Crystal; Symmetry; System; Theory; Remark; Result; observed
MgHgZnS3; P3m1; -1.6% biaxial strain in the (0001) plane; HSE06 hybrid DFT; -; calculated band gap 1.97 eV; -
NbAl5; P6_322; -; PET-OMAD-S (machine-learned potential); -; "shear modulus (Hill average) 82.21 GPa; Young's modulus (Hill average) 195.0 GPa; elastic constant C11 191.3 GPa; elastic constant C12 46.76 GPa; elastic constant C13 61.45 GPa; elastic constant C33 212.4 GPa"; -
CdCl2-type CdBr2; R-3m; -; r2SCAN+rVV10; -; calculated band gap 3.34 eV; band gap 4.5 eV
Ag; Fm-3m; -; DFT-LDA; -; bulk modulus 139 GPa; bulk modulus 100 GPa (fcc)
TmEu2ReC7; Cmcm; -; PBE+U; -; volume 12.5 Å³ per atom; -
Al4PAs3; Amm2; -; GFN1-xTB (tight binding); -; volume 21.5 Å³ per atom; -
SnSi3C4; P-43m; +1.6% uniaxial strain along [111], other dimensions held; GW (G₀W₀@PBE); -; calculated smallest direct gap 2.412 eV; -
In2GaYN4; Pm; +2% uniaxial strain along [001]; DFT (PBEsol); -; "energy relative to the unstrained cell 2.528 meV/atom; uniaxial stress, positive in tension 2.850 GPa"; -
Pb3S2Se; I4/mmm; +2.4% biaxial strain in the (001) plane; WC; -; hole mass (harmonic mean over directions) 0.155 m_e; -
HfSi2O6; C222; at 4 GPa; DFT (PBE); -; "lattice constant a 5.150 Å; lattice constant b 9.715 Å; lattice constant c 5.964 Å; density 3.680 g/cm³; mean distance to the nearest neighbour 1.650 Å; shortest distance from Si to its first shell of neighbours 1.612 Å"; -
Mg2Ge; Fm-3m; on the lattice of Mg2Sn; r2SCAN meta-GGA; -; bulk modulus 25 GPa; unstrained Mg2Ge (Fm-3m): bulk modulus 54.6 GPa (single crystal, from measured single-crystal elastic constants)
TiGe; F-43m; -; DFT (PBE); doubtful: the cell is unstable against strain in DFT; "elastic constant C11 51.96 GPa; elastic constant C12 64.94 GPa; elastic constant C44 -11.57 GPa"; -
SbTe; Fm-3m; -; r2SCAN meta-GGA; doubtful: it includes the strain energy of another functional's geometry; formation energy 0.05 eV per atom; -
Hg2AsCl; P3m1; on the lattice of Cd2AsCl; PBE+D3(BJ); -; density of states within about 0.2 eV of the Fermi level 0.174 states/eV per atom; -
rocksalt InN; -; -; PBE+D3(BJ); -; volume 12.7 Å³ per atom; InN (P63mc): volume 15.39 Å³/atom (diffraction)
In3GaP4; Cm; -0.75% biaxial strain in the (001) plane; r2SCAN meta-GGA; -; mean electron effective mass 0.09 electron masses; -
YSc2InN4; I-4m2; +1.5% biaxial strain in the (001) plane; r2SCAN meta-GGA; -; volume 12.8 Å³ per atom; -
Pb5STe4; I4/mmm; at 1.5 GPa; DFT (PBEsol); doubtful: the gap is so narrow that the bands may be inverted; hole mass (harmonic mean over directions) 0.101 m_e; -
YMoSe3; P3m1; +3.6% biaxial strain in the (0001) plane, other dimensions held; DFT (PBE); -; "density of states within about 0.2 eV of the Fermi level 0.467 states/eV per atom; spin polarisation near the Fermi level -40.42 %; largest spin moment on one atom 1.353 μB"; -
Ga4Te2SeS; P3m1; -; MACE-MPA-0+D3(BJ) (machine-learned potential); -; formation energy -0.46 eV per atom; -
Si8C7Ge; Pm; -; PET-OMat-S (machine-learned potential); -; volume 11.5 Å³ per atom; -
AgCu3O2; Cmce; +2% biaxial strain in the (001) plane; PET-OMAD-S (machine-learned potential); -; volume 13.8 Å³ per atom; -
SiO2; P6222; -1% uniaxial strain along [0001]; r2SCAN meta-GGA; -; volume 13.6 Å³ per atom; unstrained SiO2 (P6222): volume 13.23 Å³/atom (diffraction)
HfNbN2; C2; -; DFT (PBEsol); -; volume 10.9 Å³ per atom; -